| Compound | Space group | System | Method | Remark | Result | observed |
|---|---|---|---|---|---|---|
| MoVP2Cl2 | P-6m2 | - | DFT-LDA | - | V/N 15.7 Å^3/atom | - |
| W3MoS4Se4 | Pm | - | PBE+D3(BJ) | - | V/N 18.6 Å^3/atom | - |
| NdNi9In2 | P4/mbm | - | GGA-PBE | - | E_form -0.21 eV per atom | - |
| GeSi3O8 | C2 | -0.8% equibiaxial strain in (001) | DFT-LDA | - | d_max from Si to its first coordination shell 1.620 angstrom; relative change in the (001) interplanar spacing -0.088 % | - |
| CSi3 | P3m1 | - | GFN1-xTB (tight binding) | - | lowest q = 0 optical phonon frequency ν_opt (minus sign if imaginary) 60.41 1/cm | - |
| Sc5AlN6 | P-6m2 | - | GGA-PBE | - | orientationally averaged effective hole mass (harmonic average) 0.362 m_e | - |
| Ba2AlTaO6 | P4/mmm | - | r²SCAN | doubtful: it includes the strain energy of another functional's geometry | E_form -3.25 eV per atom | - |
| CaCo3Ir4O12 | Im-3 | - | PBE+U | - | E_form -1.38 eV per atom | - |
| InAsO4 | Cmcm | - | GGA-PBE | - | orientationally averaged effective hole mass (harmonic average) 1.642 m_e; G_Hill 35.56 GPa; Hill Young's modulus E_H 91.98 GPa; Poisson's ratio (Hill) 0.293; v_L (polycrystal) 4.889 km s⁻¹ | - |
| BiCuCoSn | P3m1 | - | DFT-LDA | - | E_form 0.00 eV per atom | - |
| CsAu3Se2 | P-3m1 | -0.75% biaxial strain in the (10-10) plane | r²SCAN | - | lowest q = 0 optical phonon frequency ν_opt (minus sign if imaginary) 35.52 1/cm | - |
| zinc blende CdSe | F-43m | - | GGA-PBE | - | K_0 45 GPa | CdSe (P63mc): bulk modulus = 53.2 GPa (ultrasonics) |
| PbCdSnTe4 | R3m | -4.5% axial strain in the [0001] direction | r²SCAN | - | calculated E_gap 0.00 eV | - |
| Ca7La | P-6m2 | -3% equibiaxial strain in (0001) | LDA+SOC | - | calculated E_gap 0.00 eV | - |
| Ga4AlNAs4 | I-4m2 | - | SevenNet-l3i5 (machine-learned potential) | - | V/N 20.8 Å^3/atom | - |
| CsLiSO | P3m1 | - | PBE+D3 | - | V/N 26.2 Å^3/atom | - |
| Ni2HgSi | P4/mmm | at 16 GPa | GGA-PBE | without LO-TO splitting | highest optical phonon frequency at Γ 357 1/cm | - |
| NaCl-type InSe | - | - | r2SCAN+D3(BJ)-ATM+SOC | - | K_0 60 GPa | bulk modulus = 51.2 GPa (rock-salt, high-pressure phase, extrapolated to zero pressure, powder XRD) |
| Zn4SiIBr3 | P-43m | - | DFT-LDA | - | V/N 27.0 Å^3/atom | - |
| Mg2ZrTiO6 | Pmm2 | - | MACE-MPA-0+D3(BJ) (machine-learned potential) | - | lowest q = 0 optical phonon frequency ν_opt (minus sign if imaginary) 36.51 1/cm | - |
| InGa5P6 | Cm | - | GFN1-xTB (tight binding) | - | V/N 22.9 Å^3/atom | - |
| zinc-blende InP | F-43m | - | GGA-PBE | - | V/N 26.5 Å^3/atom | volume = 25.27 Å³/atom (diffraction) |
| MoIr | R-3m | - | GGA-PBEsol | - | E_form -0.12 eV per atom | - |
| Ba2FeNbO6 | P4/mmm | +0.8% biaxial strain in the (001) plane | CHGNet 0.3.0 (machine-learned potential) | - | V/N 14.1 Å^3/atom | - |